Computed values

At the hybrid DFT (HSE06) level, tetragonal CuPS3 in P4_2/mnm (at 4 gigapascals) shows a calculated smallest direct gap of 2.368 eV. Measurements on CuPS3 (P42/mnm) at ambient pressure find a band gap of 2.2 eV (298 K, UV-vis diffuse reflectance).
According to HSE06+D3(BJ), As2SSe2 in R-3m (-2.25% biaxial strain in the (0001) plane, other dimensions held) has a calculated smallest direct gap of 0.762 eV.
At the HSE06+D3(BJ) level, monoclinic As2Se3 in C2/m (uniaxial [100] strain of -1.5%) shows a calculated smallest direct gap of 1.006 eV, an energy relative to the unstrained cell of 0.904 meV/atom and a uniaxial stress, positive in tension of -0.943 GPa. Measurements on unstrained As2Se3 (phase not stated) find a smallest direct gap of 2.2 eV (single crystal, optical absorption and photoconduction).
At the MS2 level, orthorhombic Mg3Se2Te in Imm2 shows a calculated smallest direct gap of 2.785 eV.
At the mTASK level, monoclinic BaAgBiTe3 in P2_1/m (keeping the BaAgBiSe3 lattice) shows a calculated smallest direct gap of 1.730 eV.
At the r²SCANh level, rhombohedral Ga5P3As2 in R3m shows a calculated smallest direct gap of 2.123 eV. In experiments on GaP0.6As0.4 (alloy, F-43m), the smallest direct gap is 2.16 eV (polycrystal, 1e+17 carriers per cm³, 300 K, electroreflectance).
At the PBEsol+D3(BJ) level, orthorhombic InGaS3 in Cmc2_1 (ε_biax = +1.5% in the (010) plane) shows a calculated smallest direct gap of 1.565 eV. Measurements on unstrained InGaS3 (P61) find a band gap of 2.73 eV (imaging spectroscopic ellipsometry).
According to HISS, rhombohedral Mg2CdZn2Te5 in R3m has a calculated smallest direct gap of 2.490 eV.
According to hybrid DFT (HSE06), α-cristobalite SiO2 in P4_12_12 has a calculated smallest direct gap of 7.398 eV. Experimentally, SiO2 (P42/mnm) has an optical gap of 8.75 eV (single crystal, 290 K, optical absorption threshold).
At the HSE06+D3(BJ) level, monoclinic Sr2SnI6 in C2/m (ε_biax = +3% in the (001) plane) shows a calculated smallest direct gap of 3.078 eV, an energy relative to the unstrained cell of 6.131 meV/atom and a mean in-plane stress, positive in tension of 0.730 GPa.
At the r²SCAN+D3(BJ) level, Ga2PbBr6 in R3 shows a calculated smallest direct gap of 2.942 eV.
At the DD-r²SCANH level, MgHgS2 in P3m1 shows a calculated smallest direct gap of 2.000 eV.